| crystal | symmetry | case | theory | remark | result | expt. |
|---|---|---|---|---|---|---|
| ordered Sn0.375Ge0.25Si0.375 | P3m1 | external pressure of 2 GPa | GGA-PBEsol | - | wavenumber of the lowest-lying optical phonon at the Brillouin zone centre (negative if imaginary) 29.62 1/cm | - |
| PdPtH6 | R-3 | -0.8% (10-10) biaxial strain | SevenNet-l3i5 (machine-learned potential) | - | volume 9 Å³/atom | - |
| Be3Zn2S3Se2 | R3m | - | GGA-PBEsol | - | volume 17 Å³/atom | - |
| CdHg6Te7 | R3m | - | GGA-PBEsol | - | isotropic shear modulus μ (Hill approximation) 14.11 GPa; modulus of elasticity (Hill average) 38.05 GPa; elastic constant C11 65.43 GPa; elastic constant C12 32.64 GPa; elastic constant C13 28.06 GPa; elastic constant C33 69.26 GPa | - |
| CoInSi | P21/m | - | GGA-PBEsol | - | density of states N(E) averaged over approximately E_F ± 0.2 eV 0.536 states/eV per atom | - |
| AuCu5Al2 | I4/mmm | - | GGA-PBEsol | - | wavenumber of the lowest-lying optical phonon at the Brillouin zone centre (negative if imaginary) 81.11 1/cm; ρ_ab (phonon-limited, 300 K) 5.242 μΩ cm; 300 K lattice-scattering resistivity along c 6.271 μΩ cm; electron-phonon coupling strength λ 0.315; electron mean free path λ (300 K) 14.48 nm | - |
| Ca4Bi6O13 | Amm2 | external pressure of 20 GPa | HSE06 | - | computed band gap 2.6 eV | Ca4Bi6O13 (Amm2) at ambient pressure: band gap 2.82 eV (powder, diffuse reflectance) |
| MAX-phase Zr2GaC | - | - | r²SCAN | doubtful | ρ_ab (phonon-limited, 300 K) 21.34 μΩ cm; 300 K lattice-scattering resistivity along c 117.1 μΩ cm; electron-phonon coupling strength λ 0.403; electron mean free path λ (300 K) 7.095 nm | - |
| L10 VPt | - | uniaxial [001] strain of -1% | GGA-PBEsol | - | wavenumber of the lowest-lying optical phonon at the Brillouin zone centre (negative if imaginary) 179.2 1/cm | - |
| ordered Cd0.6Zn0.4S0.2Se0.8 | R3m | - | SevenNet-l3i5 (machine-learned potential) | - | wavenumber of the lowest-lying optical phonon at the Brillouin zone centre (negative if imaginary) 26.15 1/cm | - |
| CdSiN2 | I-42d | - | LDA | - | static k value 11 | - |
| Sc4AuCu3 | P4/mmm | on the lattice of Sc4AuZn3 | GGA-PBEsol | - | density of states N(E) averaged over approximately E_F ± 0.2 eV 0.727 states/eV per atom | - |